Calculated properties

[HSE06 hybrid DFT] Mn3WO6 (R3): sizes of the largest moments within atomic spheres (Mn) = 4.21 μB; vs expt.: ordered moment = 4.2 μB (Ni3TeO6-type, for Mn, 5 K, neutron powder diffraction)
[HSE06 hybrid DFT] AgMgCo2F8 (Amm2): sizes of the largest moments within atomic spheres (Co) = 2.64 μB, sizes of the largest moments within atomic spheres (Ag) = 0.61 μB
[HSE06 hybrid DFT] YbAsS (Pnma): sizes of the largest moments within atomic spheres (Yb) = 0.71 μB
[HSE06 hybrid DFT] NaCaF4 (C2/m): sizes of the largest moments within atomic spheres (F) = 0.47 μB
[HSE06 hybrid DFT] SrTiH5 (Pnma): sizes of the largest moments within atomic spheres (Ti) = 0.48 μB
[HSE06 hybrid DFT] Cs2CrVBr6 (C2/m): sizes of the largest moments within atomic spheres (Cr) = 3.54 μB, sizes of the largest moments within atomic spheres (V) = 2.56 μB
[HSE06 hybrid DFT] Ce2SCl4 (C2/c): sizes of the largest moments within atomic spheres (Ce) = 0.98 μB
[HSE06 hybrid DFT] LaCuNb2O7Cl (P4/mmm): sizes of the largest moments within atomic spheres (Cu) = 0.72 μB
[HSE06 hybrid DFT] AgPdAs2O7 (C2): sizes of the largest moments within atomic spheres (Pd) = 0.62 μB
[HSE06 hybrid DFT] CrSnO4 (C2/m): sizes of the largest moments within atomic spheres (Cr) = 1.77 μB
[HSE06 hybrid DFT] Ni2FeO4 (Fd-3m): sizes of the largest moments within atomic spheres (Fe) = 3.78 μB, sizes of the largest moments within atomic spheres (Ni) = 1.41 μB, sizes of the largest moments within atomic spheres (O) = 0.17 μB
[HSE06 hybrid DFT] MnTaO4 (P-1): sizes of the largest moments within atomic spheres (Mn) = 3.32 μB
[HSE06 hybrid DFT] KUCl4 (C2/c): sizes of the largest moments within atomic spheres (U) = 2.59 μB
[HSE06 hybrid DFT] AgGeSeS2 (C2/m): sizes of the largest moments within atomic spheres (Se) = 0.22 μB, sizes of the largest moments within atomic spheres (Ag) = 0.21 μB, sizes of the largest moments within atomic spheres (S) = 0.13 μB
[HSE06 hybrid DFT] Bi2PaMoO8 (Cmmm): sizes of the largest moments within atomic spheres (Mo) = 0.47 μB
[HSE06 hybrid DFT] CaLa2FeO6 (C2/m): sizes of the largest moments within atomic spheres (Fe) = 3.30 μB, sizes of the largest moments within atomic spheres (O) = 0.12 μB
[HSE06 hybrid DFT] Zn2Pt2O7 (Fd-3m): sizes of the largest moments within atomic spheres (O) = 0.36 μB, sizes of the largest moments within atomic spheres (Pt) = 0.28 μB
[HSE06 hybrid DFT] UAmO4 (R-3m): sizes of the largest moments within atomic spheres (Am) = 5.48 μB, sizes of the largest moments within atomic spheres (U) = 0.92 μB
[HSE06 hybrid DFT] Sr2FeRuO6 (Fm-3m): sizes of the largest moments within atomic spheres (Fe) = 3.97 μB, sizes of the largest moments within atomic spheres (Ru) = 1.61 μB, sizes of the largest moments within atomic spheres (O) = 0.18 μB
[HSE06 hybrid DFT] K3IrO5 (P3_121): sizes of the largest moments within atomic spheres (Ir) = 0.65 μB, sizes of the largest moments within atomic spheres (O) = 0.37 μB
[HSE06 hybrid DFT] RbNaFe2I8 (P-3): sizes of the largest moments within atomic spheres (Fe) = 3.88 μB, sizes of the largest moments within atomic spheres (I) = 0.13 μB
[HSE06 hybrid DFT] FeGaSbO6 (C2/c): sizes of the largest moments within atomic spheres (Fe) = 4.07 μB, sizes of the largest moments within atomic spheres (O) = 0.50 μB
[HSE06 hybrid DFT] Rb3AgCd2F9 (P-3m1): sizes of the largest moments within atomic spheres (Ag) = 0.64 μB
[HSE06 hybrid DFT] C6H6Cl2CuN4 (P2_1): sizes of the largest moments within atomic spheres (Cu) = 0.70 μB
[HSE06 hybrid DFT] K2CoF6 (Fm-3m): sizes of the largest moments within atomic spheres (Co) = 0.93 μB
[HSE06 hybrid DFT] KY2Ti2O5S2 (P4/mmm): sizes of the largest moments within atomic spheres (Ti) = 0.35 μB
[HSE06 hybrid DFT] C20H18N4O15P2V4 (P-1): sizes of the largest moments within atomic spheres (V) = 0.69 μB, sizes of the largest moments within atomic spheres (O) = 0.11 μB
[HSE06 hybrid DFT] Zn2Mn2Nb2O9 (P-3c1): sizes of the largest moments within atomic spheres (Mn) = 4.20 μB
[HSE06 hybrid DFT] Cs3Sr2UO6 (C2/m): sizes of the largest moments within atomic spheres (U) = 0.90 μB
[HSE06 hybrid DFT] Ni3PtO6 (P21/c): sizes of the largest moments within atomic spheres (Ni) = 1.48 μB, sizes of the largest moments within atomic spheres (Pt) = 0.10 μB
[HSE06 hybrid DFT] MnSc3O7 (P21): sizes of the largest moments within atomic spheres (Mn) = 2.58 μB, sizes of the largest moments within atomic spheres (O) = 0.51 μB
[HSE06 hybrid DFT] CaCu2V2O8 (P21/c): sizes of the largest moments within atomic spheres (Cu) = 0.75 μB